{"compound": "monoclinic Zr2TiSi3O12", "space_group": "#3", "method": "PBEsol0", "remark": "doubtful: it includes the strain energy of another functional's geometry", "energy of mixing from TiSiO4 and ZrSiO4 in the P2 structure [meV/atom]": -16.97}
{"compound": "orthorhombic HfTiGe2(010) surface", "space_group": "#38", "system": "5.7 Å slab", "method": "PBEsol", "density of states within about 0.2 eV of the Fermi level [states/eV per atom]": 0.869}
{"compound": "W2TaMoSe8", "system": "two-dimensional structure", "method": "GFN1-xTB (tight binding)", "density of states within about 0.4 eV of the Fermi level [states/eV per atom]": 0.374}
{"compound": "monoclinic In4S5Se", "space_group": "#5", "method": "SevenNet-l3i5 (machine-learned potential)", "volume [Å³/atom]": 23.5}
{"compound": "monoclinic MgZn2O3", "space_group": "#8", "system": "copper-for-magnesium substitution (site 2 of 2), 1/6 substitution", "method": "LDA", "net spin moment of the cell [μB]": 0.999, "largest spin moment on one atom [μB]": 0.558}
{"compound": "orthorhombic CaSnTa2O7", "space_group": "#74", "method": "LDA", "remark": "doubtful: it includes the strain energy of another functional's geometry", "energy of mixing from Ca2Ta2O7 and Sn2Ta2O7 in the Fd-3m structure [meV/atom]": -5.481}
{"compound": "rhombohedral Ti2CO", "space_group": "#166", "method": "MACE-MPA-0 (machine-learned potential)", "elastic constant C44 [GPa]": 100.7, "Poisson's ratio (Hill average)": 0.266, "longitudinal speed of sound in a polycrystal [km/s]": 8.533, "transverse speed of sound in a polycrystal [km/s]": 4.815, "elastic Debye temperature [K]": 737.3}
{"compound": "cubic Cs4Br3Cl", "space_group": "#229", "method": "PBEsol", "hole mass (harmonic mean over directions) [m_e]": 1.024, "shear modulus (Hill average) [GPa]": 9.79, "Young's modulus (Hill average) [GPa]": 24.50, "highest zone-centre vibration of the computed cell [cm⁻¹]": 87.39, "energy of mixing from CsBr and CsCl in the Pm-3m structure [meV/atom]": 5.487, "Poisson's ratio (Hill average)": 0.251}
{"compound": "triclinic sodium manganese dioxide (NaMnO2)", "space_group": "#2", "system": "neutral manganese vacancy, 32-atom supercell", "method": "PBEsol", "mean outward shift of the defect site's first shell of neighbours [Å]": 0.192, "largest shift of a host atom [Å]": 0.560}
{"compound": "anticotunnite sodium sulfide(001) surface", "system": "12.5 Å slab", "method": "HSE06@PBE", "ionization energy [eV]": 4.66}
{"compound": "zinc-blende aluminum arsenide(110) surface", "space_group": "#216", "system": "16.2 Å slab", "observed": "AlAs (F-43m): ionisation energy = 6 eV", "method": "PBE+D4", "ionization energy [eV]": 5.31}
{"compound": "orthorhombic In3Al2As2Sb3(100) surface", "space_group": "#44", "system": "8.9 Å slab", "method": "PBE", "surface energy [J/m2]": 0.43}
{"compound": "rhombohedral Cd2Zn3S3Se2(11-20) surface", "space_group": "#160", "system": "4.0 Å slab", "method": "HSE06", "calculated smallest direct gap [eV]": 3.494}
{"compound": "orthorhombic Al2Cu(110) surface", "space_group": "#47", "system": "8.7 Å slab", "method": "PBE+D3(BJ)", "density of states within about 0.2 eV of the Fermi level [states/eV per atom]": 0.412}
{"compound": "tetragonal SrCu2As2", "space_group": "#139", "observed": "a = 4.272, c = 10.2 Å (ThCr2Si2-type tetragonal, 300 K, powder XRD)", "method": "r2SCAN", "lattice constant a [Å]": 4.188, "lattice constant c [Å]": 10.83}
{"compound": "hexagonal SbIn2As3", "space_group": "#187", "method": "WC", "density of states within about 0.4 eV of the Fermi level [states/eV per atom]": 0.391}
{"compound": "tetragonal Cu2TlSe2", "space_group": "#139", "observed": "formation enthalpy = -118.6 kJ/mol (298 K, EMF of cells with a Cu+ solid electrolyte)", "method": "PBEsol", "energy of formation [eV/atom]": -0.23}
{"compound": "2H-zinc selenide", "observed": "band gap = 2.87 eV (single crystal, 15 K, optical transmission)", "method": "PBE+D3", "calculated widest gap near the Fermi level [eV]": 1.403, "calculated gap between filled and empty levels [eV]": 1.403}
{"compound": "3R-WS2", "space_group": "R3m", "system": "sheet, 4 layers", "method": "HSE03", "remark": "doubtful", "electron affinity [eV]": 3.82}
{"compound": "rhombohedral zinc silicon nitride (ZnSiN2)", "space_group": "#160", "system": "(11-20)-oriented surface, 6.1 Å slab", "method": "vdW-DF-cx", "calculated smallest direct gap [eV]": 1.528}
{"compound": "high-temperature tetragonal niobium oxyphosphate", "method": "r2SCAN", "elastic constant C44 [GPa]": 41.85, "Poisson's ratio (Hill average)": 0.267, "longitudinal speed of sound in a polycrystal [km/s]": 6.935, "transverse speed of sound in a polycrystal [km/s]": 3.911, "elastic Debye temperature [K]": 563.6}
{"compound": "trigonal TiSn2Se6", "space_group": "#164", "system": "indium-for-tin substitution, doped with 25% indium", "method": "r²SCAN+D3(BJ)", "lattice constant a [Å]": 3.734, "lattice constant c [Å]": 18.40, "mean distance from the doped site to its 6 nearest neighbours [Å]": 2.721, "change in volume per atom [%]": -0.968}
{"compound": "hexagonal BaTl2(10-10) surface", "space_group": "#194", "system": "13.6 Å slab", "method": "PBEsol", "mean distance to the nearest neighbour [Å]": 3.268, "distance between the film's outermost nuclei [Å]": 12.39, "shortest distance between two atoms [Å]": 3.115}
{"compound": "monoclinic InGaBAlP4", "space_group": "#6", "method": "PET-MAD-S 1.6 (machine-learned potential)", "volume [Å³/atom]": 19.1}
{"compound": "SnSSe", "system": "arsenic-for-selenium substitution in a sheet, doped with 8.33% arsenic", "method": "PBE", "height between the outermost atoms [Å]": 3.217, "mean distance from the doped site to its 3 nearest neighbours [Å]": 2.728, "change in area per atom [%]": -0.669}
{"compound": "trigonal InAlSb2(11-20) surface", "space_group": "#156", "system": "6.7 Å slab", "method": "PBE0@PBE", "electron affinity [eV]": 3.93}
{"compound": "scheelite-type zirconium germanate(001) surface", "system": "10.7 Å slab", "method": "PBE", "mean distance to the nearest neighbour [Å]": 1.857, "distance between the film's outermost nuclei [Å]": 9.824, "shortest distance between two atoms [Å]": 1.804}
{"compound": "Nb2WMo2", "space_group": "R-3m", "system": "(0001) surface, 9.2 Å film", "method": "r2SCAN", "remark": "doubtful: it includes the strain energy of another functional's geometry", "surface energy [J/m2]": 3.41}
{"compound": "MgPdPt2N3F3", "space_group": "Pm", "method": "PET-MAD-S 1.6 (machine-learned potential)", "shear modulus (Hill average) [GPa]": 31.52, "Young's modulus (Hill average) [GPa]": 84.65, "highest zone-centre vibration of the computed cell [cm⁻¹]": 801.0}
{"compound": "HfTiV2Zn12", "space_group": "I4/mmm", "method": "PBE", "energy of formation [eV/atom]": -0.11}
{"compound": "hexagonal TaMoS4", "space_group": "#187", "system": "chlorine-for-sulfur substitution (next to 3 Ta), 1/16 substitution", "method": "r2SCAN", "density of states within about 0.4 eV of the Fermi level [states/eV per atom]": 0.237}
{"compound": "BiSbTe3", "system": "neutral antimony antisite on the tellurium site (next to 4 Bi and 2 Sb) in a sheet, pure-element reservoirs, 20-atom supercell", "method": "SCAN", "remark": "doubtful: it includes the strain energy of another functional's geometry", "defect formation energy [eV]": 1.19}